crystal	symmetry	theory	volume [Å3/atom]	observed
BaInBi	Pnma	r²SCAN+rVV10	37.5	-
Sc4Cu3Al	P4/mmm	r2SCAN	17.7	-
TiRh6Zn5	Cmmm	r2SCAN	13.4	-
Ba2LaRuO6	C2/m	r2SCAN	15.7	Ba2LaRuO6 (P-1): volume 15.59 Å³/atom (diffraction)
Na6VBr8	Fm-3m	r²SCAN+U+rVV10	26.6	-
Y2Au2In	P4/mbm	r2SCAN	23.4	-
Pd6PtAl	P4/mmm	r2SCAN	14.8	-
PdAs	Pnma	r2SCAN	17.3	-
BaAgP	I41md	r²SCAN+rVV10	25.7	BaAgP (P63/mmc): volume 25.76 Å³/atom (diffraction)
Ba2Au3ZnBi4	P-4m2	r²SCAN+rVV10	28.5	-
Pd4Cu5	I4/mmm	r2SCAN	13.1	-
RbAgHfTeSe2	P21/m	r²SCAN+rVV10	28.0	-
K5Np3O12	P-62m	r2SCAN	17.2	-
Sc3BO6	Cmc21	r2SCAN	10.1	-
NiIr	P-6m2	r2SCAN	12.8	-
Ti2Ni9Ga	P4/mmm	r2SCAN	11.3	-
Ru2Rh5Pt2	P-1	r2SCAN	14.0	-
CsLuMgSe3	Cmcm	r²SCAN+rVV10	30.0	-
C18H12N4	P-1	r²SCAN+rVV10	10.4	volume 11.19 Å³/atom (295 K, diffraction)
SrRhIrGa2	P4/nmm	r2SCAN	19.0	-
Cs4Y3NpS8	R-3m	r²SCAN+rVV10	29.1	-
Sr3Ag9Zn2	Immm	r2SCAN	22.3	-
K4Ba3PaO8	C2/m	r2SCAN	19.8	-
Sr3GaAlSi2	Imm2	r2SCAN	27.4	-
VRh2Cu	P4/mmm	r2SCAN	13.0	-
AgAuSn2Se4	Fmm2	r²SCAN+rVV10	27.0	-
ScCu2Au	I4/mmm	r2SCAN	15.1	-
Rb2AgScI6	Fm-3m	r²SCAN+rVV10	39.8	-
La2YAg3	P4/mmm	r2SCAN	26.4	-
SrNi2Bi2	I4/mmm	r2SCAN	23.5	-
Ag4Au3Sn	Immm	r2SCAN	18.2	-
NaCo2FeF8	Cmmm	r²SCAN+U	12.1	-